Crystal	Symmetry	System	observed	Functional	Remark	Result
CuAu-ordered InGaP2	P-4m2	-	InGaP2 (alloy, F-43m): electron mass 0.092 m_e (film, optically detected cyclotron resonance)	GGA-PBEsol	-	effective mass of electrons 0.08 mₑ
Pt2ZnGe2	P-3m1	at 8 GPa	-	GGA-PBEsol	-	N(E) within ~0.2 eV of E_F 0.415 states/eV per atom
3R-WS2	R3m	+1.5% shear strain between [1-100] and [11-20]	WS2 (single layer, P63/mmc): hole mass 0.4 m_e (monolayer, film, 110 K, ARPES)	TASK	-	reciprocal of the direction-averaged inverse hole effective mass 0.683 mₑ
SnS₂	R3̄m	-1.2% [11̄00] uniaxial strain	unstrained SnS2 (P-3m1): band gap 2.14 eV (300 K, optical absorption)	HSE06+D3	-	calculated band-gap energy 2.12 eV
LuGa₂Al₂	I4/mmm	-	-	r²SCAN	-	incompressibility 86 GPa
Mo₅Ag₂	C2/m	-	-	r²SCAN	-	E_f 0.49 eV per atom
NdCu2BiO2Se2	P4mm	-	-	HSE	-	net spin moment 0.38 μ_B/atom
AuAg₂Bi₄	C2/m	-	-	PBEsol+D3(BJ)	-	N(E) within ~0.2 eV of E_F 0.397 states/eV per atom
TiTeSe₂	Pm	+3.6% [100] uniaxial strain	-	LDA	doubtful: the average over energy may be far from the value at the Fermi level itself, and can even change the other way	N(E) within ~0.2 eV of E_F 0.231 states/eV per atom
RuGaC	P2₁/m	-	-	GGA-PBEsol	-	calculated band-gap energy 0.00 eV
h-BN	P6₃/mmc	-	volume 9.04 Å³/atom (diffraction)	r2SCAN+rVV10	-	cell volume per atom 8.8 Å³/atom
NbS	P6̄m2	ε_biax = -1% in the (101̄0) plane	unstrained NbS (P-6m2): volume 15.55 Å³/atom (diffraction)	PET-MAD-S 1.6 (machine-learned potential)	-	cell volume per atom 15.6 Å³/atom
Cd4SSeTe2	I-42m	-	-	GGA-PBEsol	-	median optical transition energy 4.065 eV; reciprocal of the direction-averaged inverse hole effective mass 0.130 mₑ
Ca₆Mg₂N	Fm3̄m	-	-	HSE	-	calculated band-gap energy 0.00 eV
Co₂RuPd	P2₁/m	-	-	GGA-PBEsol	-	lowest Γ-point phonon frequency excluding acoustic modes (imaginary reported as negative) 87.49 cm^-1
ScSeF	P63mc	-	-	GGA-PBEsol	-	elastic stiffness c13 55.73 GPa; elastic stiffness c33 138.4 GPa; elastic stiffness c44 34.91 GPa; ν_VRH 0.305; isotropic aggregate V_P 5.407 km s⁻¹; transverse wave speed c_T in a polycrystalline solid 2.865 km s⁻¹
Sr₂GeO₂S₂	C2/m	using the Sr₂SnO₂S₂ cell parameters	-	HSE	-	calculated direct band gap 3.064 eV
Ti₂Nb₅	R3̄m	-	-	MACE-MPA-0 (machine-learned potential)	-	lowest Γ-point phonon frequency excluding acoustic modes (imaginary reported as negative) 86.94 cm^-1
ScRhSn	Pnma	-	-	v2-sregTM	-	N(E) within ~0.4 eV of E_F 0.524 states/eV per atom
Co₃Si	P6₃/mmc	+3% [0001] uniaxial strain	-	r²SCAN	-	cell volume per atom 10.3 Å³/atom
Zn₂Cd₂SSe₂Te	Amm2	-	-	HSE	-	E_f -0.72 eV per atom
NiCl₃	R3̄c	-	-	GGA-PBEsol	-	D_calc 3.707 g/cm³; mean nearest-neighbour (NN) spacing 2.268 Å; lattice parameter along the a axis 5.754 Å; c-axis lattice parameter 15.47 Å; Cl-site bond length averaged over the 2 nearest neighbours 2.268 Å
hexagonal InN	-	+2.25% [11̄00]/[112̄0] shear strain	-	optPBE-vdW	-	energy relative to the unstrained structure 1.276 meV atom⁻¹; shear component of the stress tensor 1.148 GPa
gray As	R3̄m	-1% [11̄00] uniaxial strain	unstrained As (R-3m): volume 21.53 Å³/atom (diffraction)	PET-OMAD-S+D3(BJ) (machine-learned potential)	doubtful: it relaxed to a cell whose proportions differ from the given one's by over 8%	cell volume per atom 19.6 Å³/atom